{"compound": "BK3Se3", "space_group": "#11", "method": "HSE06", "calculated band gap [eV]": 3.10}
{"compound": "Fe4LuSi2", "space_group": "#136", "system": "non-spin-polarized", "method": "r²SCAN", "calculated band gap [eV]": 0.00}
{"compound": "NaSbTe2", "space_group": "#43", "method": "HSE06", "calculated band gap [eV]": 1.18, "experiment": "NaSbTe2 (alloy, Fm-3m): band gap 0.47 eV"}
{"compound": "N5Ti4", "space_group": "#12", "method": "PBE", "calculated band gap [eV]": 0.00}
{"compound": "Lu2MnPt2", "space_group": "#71", "method": "PBEsol", "calculated band gap [eV]": 0.00}
{"compound": "Hf3InN4", "space_group": "#221", "method": "r²SCAN", "calculated band gap [eV]": 0.00}
{"compound": "H3RbS2", "space_group": "#36", "method": "r²SCAN+D3", "calculated band gap [eV]": 4.24}
{"compound": "PbPdF4", "space_group": "I4/mcm", "method": "DD-r²SCANH with spin-orbit coupling", "calculated band gap [eV]": 4.26}